DFT results

| Formula | Space group | System | measured | Functional | Remark | V/N [Å³ per atom] |
|---|---|---|---|---|---|---|
| rock-salt indium(III) arsenide | Fm3̄m, no. 225 | - | InAs (F-43m): volume 27.79 Å³/atom (diffraction) | r2SCAN+SOC | - | 22.9 |
| YLa₅O₉ | P3m1, no. 156 | - | - | r2SCAN | - | 16.0 |
| NiRh2Al3 | P-3m1 | - | - | r2SCAN | - | 12.8 |
| CuPt₃Co₂ | P4/mmm, no. 123 | - | - | r2SCAN | - | 13.4 |
| cadmium selenide (CdSe) | P3₁21, no. 152 | - | CdSe (P63mc): volume 28.05 Å³/atom (diffraction) | HSE06 | doubtful | 25.7 |
| Mo₅V₂Ta | I4/mmm, no. 139 | - | - | HISS | - | 14.9 |
| CdGa2O4 | P-42m | +2.4% biaxial strain in the (001) plane | - | SevenNet-0 (machine-learned potential) | - | 15.0 |
| BiCa₄Te₂Br | I4/mmm, no. 139 | - | - | PBEsol | - | 31.0 |
| MoZrHfN₃ | P6₃mc, no. 186 | - | - | PBEsol | - | 10.9 |
| Ni₂BaP₂ | I4/mmm, no. 139 | (001) plane strained biaxially by +1.2% | - | CHGNet 0.3.0 (machine-learned potential) | - | 18.6 |
| Cu₂LaMg | R3̄m, no. 166 | - | - | r2SCAN+SOC | - | 20.9 |
| 10H-zinc(II) sulfide | - | - | volume 19.76 Å³/atom (10-layer polytype, diffraction) | r2SCAN | - | 19.6 |
| gallium orthoarsenate (GaAsO₄) | C222₁, no. 20 | - | GaAsO4 (P3121): volume 13.63 Å³/atom (293 K, diffraction) | HSE06 | - | 15.8 |
| YO₂ | P1̄, no. 2 | - | YO2 (P21/c): volume 17.16 Å³/atom (diffraction) | PET-OMAD-S (machine-learned potential) | - | 13.1 |
| SnHfSSe₃ | P3m1, no. 156 | at 4 GPa | - | HSE06+D3 | - | 22.5 |
| Rb3OBr | Pm-3m | - | - | PBEsol | - | 32.4 |
| GaYAs₂ | P4̄m2, no. 115 | - | - | AM05 | - | 28.1 |
| AlLaCa₂O | P4/mmm, no. 123 | - | - | PBEsol | - | 22.9 |
| Cu₄Si | I4/m, no. 87 | uniaxially strained by +2.25% along [001] | - | r2SCAN+rVV10 | - | 11.5 |
| Cd₃MgSe₄ | Pmm2, no. 25 | - | - | PBEsol | - | 27.6 |
| GaSbTa₂O₈ | P2, no. 3 | - | - | PBEsol | - | 11.9 |
| K2CuIrH6 | P-3m1 | +1% biaxial strain in the (0001) plane | - | PBEsol+SOC | - | 13.9 |
| ErFe2Si2 | I4/mmm | +1% biaxial strain in the (001) plane | - | SevenNet-l3i5 (machine-learned potential) | - | 14.9 |
| ZnCaBa | P4/nmm, no. 129 | - | - | PBEsol | - | 34.0 |